Computed values

At the PBE level, rhombohedral BiFeO3 (remark: not the ground state) shows a volume of 12.4 Å³/atom. In experiments on it, the volume is 12.46 Å³/atom (298 K, diffraction).

At the LDA level, Zn2SSe (P3m1) (+1.5% biaxial strain in the (0001) plane) shows a lattice constant a of 3.897 Å, a lattice constant c of 6.258 Å, a density of 4.879 g/cm³, a mean distance to the nearest neighbour of 2.341 Å, a shortest distance from S to its first shell of neighbours of 2.304 Å and a longest distance from S to its first shell of neighbours of 2.351 Å.

At the r²SCAN level, ordered RuGe0.25Si0.75 (R3, no. 146) (under biaxial strain of -4.5% in the (0001) plane) shows a strain normal to the (0001) plane of 3.397 %.

According to LDA, CsKO (F-43m, no. 216) has a static dielectric constant of 11.2.

At the LDA level, Hf3Nb3C4 (P3m1) shows a density of states within about 0.2 eV of the Fermi level of 0.568 states/eV per atom.

According to PBEsol, cubic perovskite CsCdF3 (Pm-3m, no. 221) (under biaxial strain of +2% in the (111) plane) has a volume of 18.0 Å³/atom.

At the r²SCAN level, WO3 (Cmcm, no. 63) (uniaxially strained by +2.4% along [001]) shows a mean electron effective mass of 0.34 m_e. Measurements on unstrained WO3 (P21/c) find an electron mass of 0.9 m_e (298 K, approximate value).

At the PBEsol level, CoP4 (Immm) (at 3 GPa) shows a volume of 13.7 Å³/atom.

According to PBE+D3, Ga4Al4N7As (Pm, no. 6) has a density of states within about 0.4 eV of the Fermi level of 0.053 states/eV per atom.

At the CHGNet 0.3.0+D3(BJ) (machine-learned potential) level, Cs2LiLuCl6 (R-3m, no. 166) (uniaxially strained by +2.4% along [11-20]) shows a volume of 28.5 Å³/atom.

At the LAK level, ordered HfS0.25Se1.75 (Cm, no. 8) (remark: doubtful: it includes the strain energy of another functional's geometry) shows a formation energy of -1.49 eV/atom.

At the PBEsol level, antiperovskite Ca3SnO (Pm-3m) (-0.75% biaxial strain in the (001) plane) shows a lowest optical phonon at the zone centre (negative if imaginary) of 113.7 cm⁻¹.

At the LDA level, TiSiC2 (P63mc) (+3% biaxial strain in the (0001) plane, other dimensions held) shows a hole mass (harmonic mean over directions) of 0.958 m_e.

At the PBEsol level, SrHf7 (Pmm2, no. 25) (under biaxial strain of +2.25% in the (001) plane) shows a longest distance from Hf to its first shell of neighbours of 3.397 Å and a strain normal to the (001) plane of -1.522 %.

At the PBE level, MnFe7 (P2/m, no. 10) (under biaxial strain of +3% in the (001) plane) (remark: doubtful) shows an energy relative to the unstrained cell of 19.79 meV/atom.

According to RPBE, cristobalite-type BPO4 (I-4) (-1% uniaxial strain along [110]) has a calculated band gap of 7.50 eV.